{"formula": "AgCu2AsS4", "sg": "I-42m", "xc": "r2SCAN meta-GGA", "atomic volume [Å³/atom]": 19.4}
{"formula": "double perovskite La2MgSnO6", "xc": "r2SCAN meta-GGA", "atomic volume [Å³/atom]": 13.0}
{"formula": "Zn4TeSe2S", "sg": "I-42m", "xc": "r2SCAN meta-GGA", "atomic volume [Å³/atom]": 23.2}
{"formula": "Ti15Mo", "sg": "P-6m2", "xc": "r2SCAN meta-GGA", "atomic volume [Å³/atom]": 17.1}
{"formula": "Cr36Al18C18O", "sg": "P-6m2", "case": "no spin", "xc": "r2SCAN meta-GGA", "atomic volume [Å³/atom]": 10.8}
{"formula": "Er6Cu16Al7", "sg": "Fm-3m", "xc": "r2SCAN meta-GGA", "atomic volume [Å³/atom]": 15.5}
{"formula": "WC-type ZrSe", "sg": "P-6m2", "xc": "r2SCAN+rVV10", "atomic volume [Å³/atom]": 19.9}
{"formula": "Ca16Ge15SiN32", "sg": "I-4", "xc": "r2SCANh", "atomic volume [Å³/atom]": 13.0}
{"formula": "Th2Ag2Zn15", "sg": "R-3m", "xc": "r2SCAN meta-GGA", "atomic volume [Å³/atom]": 16.3}
{"formula": "Ca2CdAs2", "sg": "Cmc2_1", "xc": "HSE06+D3", "atomic volume [Å³/atom]": 23.8, "lab value": "volume 25.44 Å³/atom (296 K, diffraction)"}
{"formula": "Cu3Au-type TaIr3", "xc": "r2SCAN meta-GGA", "atomic volume [Å³/atom]": 14.8, "lab value": "volume 14.67 Å³/atom (diffraction)"}
{"formula": "Ge2Se3", "sg": "R-3m", "xc": "r2SCAN meta-GGA", "atomic volume [Å³/atom]": 22.9}